Calculated properties

Within r²SCAN+D4, bismuth oxyselenide (Bi2O2Se) [I4/mmm] (under uniaxial strain of -0.75% in the [001] direction) is found to have a calculated band gap of 0.7 eV.
SI2 [P42/mnm] (on the lattice of SeI2) was studied in PBE0, where its calculated band gap equals 2.4 eV.
Within LDA (VWN), CaF2-type platinum dialuminide is found to have a calculated band gap of 0.0 eV. In the lab, it shows a band gap of 0 eV (a metal, no gap).
Within r2SCAN, MgAgAs-type SnAuLu (pressure: 2 GPa) (remark: doubtful: so small a gap may close between the k-points) is found to have a calculated band gap of 0.1 eV.
SnCdS2 [P4mm] was studied in PBEsol, where its calculated band gap equals 0.0 eV.
CuScS2 [P3m1] was studied in r2SCAN, where its calculated band gap equals 1.1 eV. As measured, it has a band gap of 2.05 eV (powder, diffuse reflection spectroscopy).
Within LDA, cadmium oxide (CdO) [P4/nmm] is found to have a calculated band gap of 0.0 eV. In experiments on CdO (Fm-3m), the band gap is 0.8 eV.
Within GW (G0W0 from PBE), lanthanum niobate (LaNbO4) [P-4m2] is found to have a calculated band gap of 2.3 eV. Measurements on LaNbO4 (monoclinic fergusonite, C2/c) find a band gap of 4.35 eV (powder, UV-vis diffuse reflectance).
2H-aluminum nitride (under uniaxial strain of +1.6% in the [0001] direction) was studied in PBE, where its calculated band gap equals 4.0 eV. In the lab, unstrained AlN (wurtzite, P63mc) shows a band gap of 6.2 eV (300 K, direct).
A sheet of PtZrS4 was studied in HSE06@PBE, where its calculated band gap equals 1.9 eV.
Within HSE06@PBE, Ba2HfZrO6 [P4/mmm] is found to have a calculated band gap of 5.1 eV.
Within HSE06@PBE, Cd2SSe [I212121] ((001) plane strained biaxially by +2%) is found to have a calculated band gap of 1.5 eV.